r²SCAN+rVV10 gives Bi32Ca15O64Sr in No. 12 a formation enthalpy of -1.89 eV per atom.
r²SCAN+rVV10 predicts that CuAl5O8 in F-43m has a formation enthalpy of -2.95 eV per atom.
r²SCAN+rVV10 gives MgN4Ti3 in No. 221 a formation enthalpy of -1.84 eV per atom.
r2SCAN meta-GGA predicts that MoBe8Sn4Si3P16 in I-4 has a formation enthalpy of -0.30 eV per atom.
HSE06+D3 gives CuS3Sb in No. 148 a formation enthalpy of -0.22 eV per atom.
r2SCAN meta-GGA predicts that CuSiY in No. 194 has a formation enthalpy of -0.74 eV per atom.
r2SCAN meta-GGA predicts that Ca2W2N5 in C2/m has a formation enthalpy of -0.94 eV per atom.
r²SCAN+rVV10 predicts that As4GeS8 in No. 216 has a formation enthalpy of -0.15 eV per atom.
HSEsol gives NdIn3Al8Sb12 in P1 (no spin) a formation enthalpy of -0.26 eV per atom.
r2SCAN meta-GGA predicts that Ni13Pd2 in P-1 has a formation enthalpy of 0.10 eV per atom.
r2SCAN meta-GGA predicts that GaGd3 in No. 221 has a formation enthalpy of -0.30 eV per atom.
r2SCAN meta-GGA gives Gd3Y5O12 in R-3 a formation enthalpy of -3.81 eV per atom.
r²SCAN+rVV10 gives Fe5Ge in P-3m1 a formation enthalpy of -0.07 eV per atom.
r2SCAN meta-GGA gives Ga3Pd4Sm2 in No. 64 a formation enthalpy of -0.87 eV per atom.
r²SCAN+D4 gives AlPt2Te6 in No. 162 a formation enthalpy of -0.40 eV per atom.
r2SCAN meta-GGA gives C3La2Th2 in No. 166 a formation enthalpy of -0.35 eV per atom.
As measured, SrTiO3 (Pm-3m) has a formation enthalpy of -1671 kJ/mol (298 K, Kubaschewski's thermochemical tables). r²SCAN+rVV10 predicts that cubic strontium titanate has a formation enthalpy of -3.53 eV per atom.
r²SCANh gives AgGaS4Zn2 in No. 121 a formation enthalpy of -0.84 eV per atom.
r2SCAN meta-GGA gives MnSi2Y2 in No. 12 a formation enthalpy of -0.78 eV per atom.
r2SCAN meta-GGA predicts that Fe4MgY in No. 216 has a formation enthalpy of 0.07 eV per atom.
r²SCANh gives GeSe2Sr in No. 26 a formation enthalpy of -1.29 eV per atom.
r2SCAN meta-GGA predicts that sulvanite-type copper vanadium telluride in No. 215 has a formation enthalpy of -0.30 eV per atom.
HSE06 hybrid DFT predicts that MgO6Sr2Te in No. 12 has a formation enthalpy of -2.36 eV per atom.
r2SCAN meta-GGA predicts that CuMg11Sr in No. 12 has a formation enthalpy of -0.03 eV per atom.